{"compound": "zincblende BP", "method": "RPA@r2SCAN", "E_f [eV per atom]": -0.52, "experiment": "formation enthalpy -115.5 kJ/mol, or -0.5984 eV/atom (298 K, fluorine combustion calorimetry)"}
{"compound": "AlMo2ZrN4", "space_group": "P3m1", "system": "same cell size and shape as WMo2AlN4", "method": "r2SCAN", "mean density of states in a window of roughly ±0.2 eV centred on EF [states/eV per atom]": 0.464}